r²SCAN predicts that LaPd₄Cu (#65) has a C11 of 192 GPa, a C12 of 112 GPa, a C13 of 95.0 GPa, a C22 of 196 GPa, a C23 of 89.4 GPa and a C33 of 229 GPa.

r²SCAN+rVV10 predicts that CsAgThSe₃ (#63) has an effective mass of electrons of 1.20 m₀.

r²SCAN+rVV10 shifted to the HSE06 gap gives Cs₃AlTe₃ (#14) a direct absorption onset at α = 1 μm⁻¹ of 3.36 eV, a calculated blueshift of the absorption onset from the bandgap of 0.29 eV, a direct absorption onset at α = 10 μm⁻¹ of 3.68 eV, a direct contribution to the absorption coefficient at 589 nm of 0.00 per μm and a limiting efficiency of a 0.5-micrometre-thick solar cell based on the direct absorption spectrum of 2.0 %.

r²SCAN predicts that ZnSnO3 (Pnma) has a calculated minimum vertical band gap in the presence of SOC of 2.03 eV. Experimentally, ZnSnO3 (R-3) has a band gap of 3.7 eV (powder, optical absorption).

r²SCAN+rVV10 gives BaPt(CN)₄·4H₂O (#15) a bulk modulus B_0 of 30 GPa.

r²SCAN predicts that CoNiSn₆ (#12) has a PDOS(E_F) of cobalt 3d orbitals per eV per atom of Co of 0.71, a PDOS(E_F) of nickel 3d orbitals per eV per atom of Ni of 0.33, a PDOS(E_F) of tin 5s orbitals per eV per atom of Sn of 0.062 and a PDOS(E_F) of tin 5p orbitals per eV per atom of Sn of 0.19.

r²SCAN+rVV10 predicts that Ba3AsP (Cmmm) has a hole effective mass along [001] of 0.13 m₀, a hole effective mass along [010] of 0.66 m₀ and an effective hole mass parallel to a of 1.3 m₀.

r²SCAN gives Zr2Co3Zn (R-3m) a μ_0M_s of 0.50 T and a spin polarization P at the Fermi energy of -22 %.

r²SCAN+rVV10 gives NaSrBiSe3 (P21/m) a mean atomic volume of 28.0 Å³/atom.

r²SCAN+rVV10 gives C₇H₈Cl₃N₄ORe (#2) a C11 of 18.4 GPa, a C12 of 7.3 GPa, a C13 of 9.0 GPa, a C22 of 38.7 GPa, a C23 of 12.8 GPa and a C33 of 24.4 GPa.

r²SCAN predicts that NaEuW2O8 (I-4) has an effective mass of electrons of 34.00 m₀.

r²SCAN+rVV10 predicts that Ba2Zr3S8 (C2/m) has a G of 14.2 GPa, a Young's modulus (Y) of 39.2 GPa, a Poisson coefficient of 0.38, a volumetric mass density of 3.76 g/cc, a K of 52.1 GPa and an A^U of 5.7.

r²SCAN gives YV₂Al₄ (#139) a mean atomic volume of 17.1 Å³/atom.

r²SCAN predicts that SrRh₃Si₇ (#167) has a PDOS(E_F) of strontium 4d orbitals per eV per atom of Sr of 0.25, a PDOS(E_F) of rhodium 4d orbitals per eV per atom of Rh of 0.19 and a PDOS(E_F) of silicon 3p orbitals per eV per atom of Si of 0.21.

r²SCAN gives Sr₃CaF₈ (#139) a bulk modulus B_0 of 78 GPa.

r²SCAN predicts that KAcTe₂O₈ (#12) has a ΔH_f of -1.84 eV/atom.

r²SCAN predicts that CrZn₆ (#225) has a colour parameter L* of 83, a CIELAB a* (+ red, − green) of 1, a colour coordinate b* of 0.00 and a C* of 1.

r²SCAN predicts that LaFe₂Ge₂ (#139) has an electric field gradient (EFG) V_zz at germanium nuclei of 9.29 ×10²¹ V/m², a quadrupole asymmetry parameter for germanium of 0.00, a Ge NQCC (absolute value) of 44.0 MHz and a highest zero-field quadrupole resonance frequency of the Ge nuclei of 7.34 MHz.

r²SCAN gives Co₅Pt (#123) a PDOS(E_F) of cobalt 3d orbitals per eV per atom of Co of 0.74 and a PDOS(E_F) of platinum 5d orbitals per eV per atom of Pt of 0.34.

r²SCAN gives Mn₃NiPd₁₂ (#123) a μ_Ni of 1.07 μB.

r²SCAN gives Nd2PdGa12 (P4/nbm) (remark: metallic, and in good metals electrons carry most of the heat) a Pugh's ratio B/G of 1.73, a speed of sound (longitudinal) of 4.44 km/s, a transverse sound velocity of 2.54 km/s, a mean sound speed of 2.82 km/s, a Debye temperature of 315 K and a κ_min of 0.74 W m⁻¹ K⁻¹.

r²SCAN gives ScMnC (C2/m) a mean Bader basin volume V_Bader of Sc of 10.1 Å³, a mean Bader basin volume V_Bader of Mn of 12.7 Å³ and a mean Bader basin volume V_Bader of C of 13.0 Å³.

r²SCAN+U+rVV10 predicts that CsPb₂MnCl₈ (#2) has a mean Bader basin volume V_Bader of Cs of 35.9 Å³, a mean Bader basin volume V_Bader of Pb of 25.1 Å³, a mean Bader basin volume V_Bader of Mn of 9.5 Å³ and a mean Bader basin volume V_Bader of Cl of 30.8 Å³.

r²SCAN predicts that Ti₂Nb₃B₆ (#65) has a bulk resistivity times mean free path along the axis where the product is largest of 30.2 ×10⁻¹⁶ Ω m².